DFT results

formula	symmetry	system	method	mean atomic volume [Å^3/atom]	experimental value
TiRhAg2	I4/mmm	-	DFT-LDA	14.9	-
zirconium titanium silver nitride ZrTi2AgN	#123	+1% [110] uniaxial strain	r2SCAN+D3(BJ)+SOC	15.2	-
ordered Mo0.5W0.5NbS2Se2	#25	-	BEEF-vdW	21.5	-
NiAs-type ScTe	P63/mmc	-	HSE	25.4	-
Zr-Fe-Rh-Ga compound ZrFeRhGa	#216	biaxially strained by +0.75% in the (001) plane	GGA-PBEsol	14.4	-
Ta-Nb-Ni-Pd compound Ta2Nb2NiPd	#99	-	optPBE-vdW	16.6	-
Co-Cu-Sn compound CoCu2Sn2	#156	external pressure of 16 GPa	DFT-LDA	14.2	-
nickel aluminum germanide NiAlGe	#216	+2.4% [110] uniaxial strain	r²SCAN	14.7	-
4Hb-TaS2	-	biaxially strained by +1% in the (0001) plane	optB86b-vdW	19.3	unstrained TaS2 (Fmm2): volume 35.06 Å³/atom (diffraction)
CaHOF	#160	-	HSE	13.9	-
Ca2Sn4SeS5	Cmmm	-	r²SCAN	24.7	-
Pd-Au compound Pd3Au	#166	-	PET-OMat-S (machine-learned potential)	15.9	-
B1 ZnO	-	-	vdW-DF-cx	9.9	ZnO (P63mc): volume 11.80 Å³/atom (diffraction)
lutetium tungsten oxide LuWO4	#65	-	r2SCAN-L	12.7	-
alpha-Bi2SeO5	Aem2	-	rVV10	16.4	volume 15.91 Å³/atom (293 K, diffraction)
ordered Zr0.5Ti0.5GeO4	#71	external pressure of 5 GPa	GGA-PBEsol	10.3	-